First-principles data

Compound	Symmetry	Case	Theory	Result	experiment
Mn2 Mo1 O5	I4_1/amd	transition: Néel	r2SCAN+U fit to orders, mean field	MFA antiferromagnetic transition temperature T_N by energy-mapping analysis 81 K	-
MnTeO3	Pnma	transition: Néel	r2SCAN+U fit to orders	MFA antiferromagnetic transition temperature T_N by energy-mapping analysis 65 K; Curie-Weiss temperature from energy mapping -72 K; magnon bandwidth W from a fit to the energies of magnetic configurations 7 meV; magnon speed from a fit to the energies of magnetic configurations 2.6 km/s	Curie-Weiss temperature -130 K (orthorhombic high-pressure form, MnSeO3 type)
F3 Na1 V1	R-3c	-	r2SCAN+U+rVV10 fit to orders, mean field	MFA antiferromagnetic transition temperature T_N by energy-mapping analysis 36 K	-
LaMoO3	R-3c	transition: Néel	r2SCAN+U fit to orders, mean field	MFA antiferromagnetic transition temperature T_N by energy-mapping analysis 416 K	-
α-FeF3	-	transition: Néel	r2SCAN+U fit to orders, mean field	MFA antiferromagnetic transition temperature T_N by energy-mapping analysis 531 K	-
Li2VO2F	C2/m	transition: Néel	r2SCAN+U fit to orders, mean field	MFA antiferromagnetic transition temperature T_N by energy-mapping analysis 418 K	-
zinc-blende CoO	-	transition: Néel	r2SCAN fit to orders, mean field	MFA antiferromagnetic transition temperature T_N by energy-mapping analysis 245 K	-
F5 Fe1 K1	P4/mmm	transition: Néel	r2SCAN+U fit to orders, mean field	MFA antiferromagnetic transition temperature T_N by energy-mapping analysis 385 K	-
rhombohedral LaFeO3	R-3c	transition: Néel	r2SCAN fit to orders, mean field	MFA antiferromagnetic transition temperature T_N by energy-mapping analysis 1155 K	-
Cl6 K1 Mn4 N1	Pma2	transition: Néel	r2SCAN+U fit to orders	MFA antiferromagnetic transition temperature T_N by energy-mapping analysis 323 K; Curie-Weiss temperature from energy mapping -756 K; magnon bandwidth W from a fit to the energies of magnetic configurations 38 meV; magnon speed from a fit to the energies of magnetic configurations 9.9 km/s	-
Cr1 O3 Sb1 Sr3	P6_3/m	transition: Néel	r2SCAN+rVV10 fit to orders, mean field	MFA antiferromagnetic transition temperature T_N by energy-mapping analysis 1248 K	-
Fe(SO4)F	C2/c	transition: Néel	r2SCAN+U fit to orders, mean field	MFA antiferromagnetic transition temperature T_N by energy-mapping analysis 229 K	-
orthorhombic BiCrO3	-	transition: Néel	r2SCAN fit to orders	MFA antiferromagnetic transition temperature T_N by energy-mapping analysis 155 K; Curie-Weiss temperature from energy mapping -159 K; magnon bandwidth W from a fit to the energies of magnetic configurations 29 meV; magnon speed from a fit to the energies of magnetic configurations 10.1 km/s	BiCrO3 (C2/c): Curie-Weiss temperature -351 K (fitted between 250 and 400 K, from the magnetic susceptibility, on a polycrystal)
Cl3 K1 Mn1	I4/mcm	-	r2SCAN+U+rVV10 fit to orders, mean field	MFA antiferromagnetic transition temperature T_N by energy-mapping analysis 137 K	-
Ba1 O4 Sr1 V1	P4/nmm	transition: Néel	r2SCAN+U fit to orders	MFA antiferromagnetic transition temperature T_N by energy-mapping analysis 206 K; Curie-Weiss temperature from energy mapping -238 K; magnon bandwidth W from a fit to the energies of magnetic configurations 107 meV; magnon speed from a fit to the energies of magnetic configurations 45.2 km/s	-
Fe2 O5 P1	I4_1md	transition: Néel	r2SCAN fit to orders	MFA antiferromagnetic transition temperature T_N by energy-mapping analysis 970 K; Curie-Weiss temperature from energy mapping 365 K; magnon bandwidth W from a fit to the energies of magnetic configurations 237 meV; magnon speed from a fit to the energies of magnetic configurations 16.5 km/s	-